DFT results

| compound | symmetry | system | theory | remark | result | experiment |
|---|---|---|---|---|---|---|
| tetragonal ScAl4N5 | I-4m2, #119 | - | r²SCANh | - | calculated smallest direct gap 3.807 eV | Al0.8Sc0.2N (alloy, P63mc): band gap 5.0 eV (film, absorption edge from spectroscopic ellipsometry) |
| cubic ScAuGe | F-43m, #216 | same cell size and shape as ScAuSn | AM05 | doubtful: the gap is so narrow that the bands may be crossed or inverted | calculated smallest direct gap 0.120 eV | - |
| trigonal Hf2TiSe6 | P-3m1, #164 | - | HSE06+D3(BJ) | - | calculated smallest direct gap 0.661 eV | - |
| trigonal Mg5ZnTe6 | P-31m, #162 | - | HISS+SOC | - | calculated smallest direct gap 0.524 eV | - |
| rhombohedral Cs4KH5 | R-3m, #166 | - | r2SCAN meta-GGA | - | calculated smallest direct gap 2.761 eV | - |
| chalcopyrite ZnSiN2 | - | - | DFT (PBEsol) | - | calculated smallest direct gap 3.351 eV | - |
| tetragonal BeZnS2 | P-4m2, #115 | (001) in-plane biaxial strain of +1.5% | r2SCAN meta-GGA | - | calculated smallest direct gap 3.618 eV | - |
| Se2S | C2 | - | HSE06+D3(BJ) | - | calculated smallest direct gap 2.319 eV | - |
| tetragonal Cs2SnCl2I2 | I4/mmm, #139 | - | HSE06 hybrid DFT | - | calculated smallest direct gap 2.090 eV | band gap 2.62 eV |
| rhombohedral TlCd2BO3BrCl | R3, #146 | - | HSE06 hybrid DFT | - | calculated smallest direct gap 4.965 eV | - |
| rhombohedral Sc2CdO4 | R3m, #160 | same cell size and shape as Sc2ZnO4 | HSE06 hybrid DFT | - | calculated smallest direct gap 4.030 eV | - |
| kesterite Cu2ZnSnSe4 | I-4, #82 | (001) in-plane biaxial strain of +1% | HSE06 hybrid DFT | - | calculated smallest direct gap 0.729 eV | unstrained Cu2ZnSnSe4 (tetragonal, I-4): band gap 1.0 eV |
| orthorhombic Hg3ZnSe4 | Amm2, #38 | at 2 GPa | HISS | - | calculated smallest direct gap 0.736 eV | - |
| trigonal CdZn4Te5 | P3m1, #156 | - | DD-r²SCANH | - | calculated smallest direct gap 2.139 eV | - |
| Sc2SnSiO7 | Cm | on the lattice of Sc2SnGeO7 | RS-DDH | - | calculated smallest direct gap 6.794 eV | - |
| monoclinic Pb4SSeTe2 | Pm, #6 | - | HSE06 hybrid DFT | - | calculated smallest direct gap 0.800 eV | - |
| orthorhombic SiTe | Cmc21, #36 | (010) in-plane biaxial strain of -1% | HSE06+D3(BJ) | - | calculated smallest direct gap 1.201 eV; energy relative to the unstrained cell 1.818 meV/atom; mean in-plane stress, positive in tension -1.079 GPa | - |
| K2NiF4-type Rb2MgF4 | I4/mmm | +2% uniaxial strain along [100] | HSE06 hybrid DFT | - | calculated smallest direct gap 8.547 eV; energy relative to the unstrained cell 1.289 meV/atom; uniaxial stress, positive in tension 1.219 GPa | - |
| triclinic KVOBr3Cl | P1, #1 | (001) biaxial strain, ε_∥ = +1.5%, ε_⊥ = 0 | DSH | - | calculated smallest direct gap 3.691 eV | - |
| KHf2N3 | P-3m1 | - | rSCAN | - | calculated smallest direct gap 2.690 eV | - |
| tetragonal GaMoO4F | P4/nmm, #129 | - | HSE12s | - | calculated smallest direct gap 5.098 eV; hole mass (harmonic mean over directions) 2.267 m_e; shear modulus (Hill average) 51.37 GPa; Young's modulus (Hill average) 132.9 GPa; elastic constant C11 246.8 GPa; elastic constant C12 84.84 GPa | - |
| trigonal Hf2CN4 | P-3m1, #164 | - | GLLB-SC | - | calculated smallest direct gap 4.405 eV | - |
| monoclinic InNbO4 | P2/c, #13 | +4.5% shear deformation between [100] and [010] | DFT (PBEsol) | - | calculated smallest direct gap 3.451 eV | - |
| chalcopyrite-type ZnGeP2 | - | (001) biaxial strain, ε_∥ = -1.5%, ε_⊥ = 0 | AM05 | - | calculated smallest direct gap 1.384 eV | unstrained ZnGeP2 (chalcopyrite, I-42d): smallest direct gap 2.34 eV (298 K, at Gamma) |